| Formula | Space group | Case | Method | Remark | Result | experimental value |
|---|---|---|---|---|---|---|
| Pb5Ge2S5Se2 | R3m | - | DFT (PBEsol) | - | lowest optical-branch frequency at the BZ center (negative for an imaginary mode) -61.54 cm-1 | - |
| WRu2Cu | Fm-3m | - | DFT (r2SCAN) | without LO-TO splitting | highest-frequency Γ mode without LO–TO splitting 223 cm-1 | - |
| Mg4RhZn | P4/mmm | - | DFT (r2SCAN) | - | enthalpy of formation -0.24 eV atom⁻¹ | - |
| Ca4ZnO5 | I4 | +1.8% shear strain between [001] and [110] | HISS | - | lowest optical-branch frequency at the BZ center (negative for an imaginary mode) 102.4 cm-1 | - |
| TlPS3 | Immm | - | DFT (PBEsol) | - | incompressibility 18 GPa | - |
| Mo2IrRh | Pmm2 | - | mBEEF | doubtful: it includes the strain energy of another functional's geometry | enthalpy of formation -0.29 eV atom⁻¹ | - |
| MgHgZn2Se4 | R3m | - | PET-OMat-S (machine-learned potential) | - | V/N 26.2 Å^3/atom | - |
| Sr2Mg2SiGe | P4mm | -0.75% uniaxial strain along [110] | DFT (PBEsol) | - | D(E) averaged from about 0.2 eV below to about 0.2 eV above EF 0.110 states/eV per atom; strain energy 0.378 meV atom⁻¹; stress along the uniaxial loading direction (positive for tension) -0.622 GPa | - |
| SrNi2Sb2 | P-3m1 | - | PBEsol+SOC | - | D(E) averaged from about 0.2 eV below to about 0.2 eV above EF 0.623 states/eV per atom | - |
| TaNbInC | P-6m2 | - | HSE03 | - | computed band gap Eg 0.00 eV | - |
| Mn2As | P4/nmm | - | hybrid DFT (HSE06) | - | D(E) averaged from about 0.2 eV below to about 0.2 eV above EF 0.200 states/eV per atom; spin polarization around the Fermi energy -18.19 %; largest atomic spin magnetic moment 4.446 Bohr magnetons | ordered moment 3.5 μB (for Mn, neutron powder diffraction) |
| K3Na6AsP2 | Immm | - | hybrid DFT (HSE06) | - | computed band gap Eg 1.56 eV | - |
| Pb2SeTe | Pmm2 | +2.4% uniaxial strain along [010] | hybrid DFT (HSE06) | - | computed band gap Eg 0.82 eV | unstrained PbSe0.5Te0.5 (alloy, Fm-3m): band gap 0.3 eV (300 K, optical gap) |
| Ir6Cu3Mg2Zn | Cmm2 | - | vdW-DF-cx | doubtful: it includes the strain energy of another functional's geometry | ΔH_mix relative to Ir2CuZn (P4mm) and Ir2CuMg (P4mm) -7.888 meV atom⁻¹ | - |
| Sc5SbBi4 | Immm | - | PET-OMAD-S (machine-learned potential) | - | modulus of rigidity (Hill average) 35.16 GPa; Young's modulus (Voigt–Reuss–Hill average) 88.72 GPa; Poisson's ratio (Voigt–Reuss–Hill average) 0.262; longitudinal wave velocity of the polycrystalline aggregate 3.781 km s⁻¹; polycrystalline transverse sound velocity 2.148 km s⁻¹; Debye characteristic temperature from elastic data 240.7 K | - |
| ordered SnSe0.8Te0.2 | Immm | - | DFT (PBEsol) | - | V/N 27.2 Å^3/atom | - |
| Bi2S2BrI | Pmm2 | - | HSE06+D3 | - | computed band gap Eg 2.06 eV | - |
| NbRu5 | P-62m | - | r²SCAN+rVV10 | - | D(E) averaged from about 0.2 eV below to about 0.2 eV above EF 0.969 states/eV per atom | - |
| strontium zinc oxide | R-3m | +1% biaxial strain in the (10-10) plane | DD-RSH-CAM+SOC | - | computed band gap Eg 5.53 eV | SrZnO2 (Pnma): band gap 3.95 eV (nanostructure, optical absorption edge) |
| Au2NiAg3In2 | C222 | - | SevenNet-0 (machine-learned potential) | - | incompressibility 97 GPa | - |
| CdPbSnSe2Te | Imm2 | - | DFT (r2SCAN) | - | D(E) averaged from about 0.4 eV below to about 0.4 eV above EF 0.070 states/eV per atom; highest Γ-point phonon frequency of the simulation cell 144.0 cm-1 | - |
| Sc4BiSb3S4 | I4mm | - | optB88-vdW | doubtful: it includes the strain energy of another functional's geometry | enthalpy of formation -1.33 eV atom⁻¹ | - |
| BaSrCaRuO6 | I-4 | - | DFT (PBEsol) | - | ρ 5.567 g/cc; average nearest-neighbour interatomic distance 2.091 Å; a-axis length 5.750 Å; unit-cell parameter c 8.339 Å; Ba–neighbour distance averaged over the 12 closest atoms 2.918 Å; Sr–neighbour distance averaged over the 12 closest atoms 2.911 Å | - |
| Rh5Ni | P4/mmm | - | hybrid DFT (HSE06) | - | elastic stiffness coefficient c33 412.6 GPa; elastic stiffness coefficient c44 198.4 GPa; Poisson's ratio (Voigt–Reuss–Hill average) 0.257; longitudinal wave velocity of the polycrystalline aggregate 6.356 km s⁻¹; polycrystalline transverse sound velocity 3.633 km s⁻¹; Debye characteristic temperature from elastic data 510.8 K | - |